First-principles data

[PBE+D3(BJ)] Mo₃ReS₈ in No. 25, ε = +1.5% along [010], all other strain components zero: nearest-neighbor distance averaged over all atoms = 2.394 Å, shortest Mo–neighbor distance in the first coordination shell = 2.398 Å, longest Mo–neighbour distance in the first coordination sphere = 2.440 Å
[PBEsol] Cs₄TiGeCl₁₂ in No. 166: cell parameter a = 7.218 Å, c-axis length = 35.32 Å, density = 3.369 g/cm3, nearest-neighbor distance averaged over all atoms = 2.611 Å
[PW91] BaCu₂O₂ in No. 141, under biaxial strain of -1.5% in the (100) plane: calculated bandgap = 1.3 eV
[LDA] LaBiAl2O6 in R32: hole eff. mass (directional harmonic avg.) = 1.657 m_e
[PBE] CrSi2-type HfSn₂, under biaxial strain of +2.4% in the (0001) plane: calculated bandgap = 0.0 eV
[MACE-MPA-0 (machine-learned potential)] Y₂ScAlO₆ in No. 87: wavenumber of the lowest-lying optical phonon at the Brillouin zone centre (negative if imaginary) = -208.4 cm^-1
[PBE] PtNiC in No. 43: maximum local spin moment = 0.000 μ_B
[MACE-MPA-0+D3(BJ) (machine-learned potential)] Mg₂SnSiN₄ in No. 5, 12 GPa: cell volume per atom = 11 A^3/atom
[PBE] monoclinic In₂Ge₂O₇, under biaxial strain of +2.4% in the (010) plane: cell parameter a = 6.927 Å, unit-cell parameter b = 8.718 Å, c-axis length = 5.129 Å, density = 5.347 g/cm3, nearest-neighbor distance averaged over all atoms = 1.845 Å, shortest Ge–neighbor distance in the first coordination shell = 1.755 Å; vs experimental value: In2Ge2O7 (C2/m): a = 6.647, b = 8.773, c = 4.918 Å (300 K, X-ray diffraction, on the paper's own axes)
[PBE] TiO₂ in No. 227, 4.5 GPa: cell parameter a = 8.278 Å, density = 1.871 g/cm3, nearest-neighbor distance averaged over all atoms = 1.792 Å, shortest O–neighbor distance in the first coordination shell = 1.792 Å, longest O–neighbour distance in the first coordination sphere = 1.792 Å, volume change = -4.438 %; vs experimental value: TiO2 (rutile, P42/mnm) at ambient pressure: density 4.17 g/cm³
[PBEsol] InAl₃P₂As₂ in No. 160, under biaxial strain of -0.75% in the (0001) plane: cell volume per atom = 23 A^3/atom
[LAK] Sb2STe2, sheet, +2.25% biaxial strain in its plane: strain energy = 7.527 meV atom⁻¹, avg. in-plane σ_2D (tension > 0) = 1.677 N/m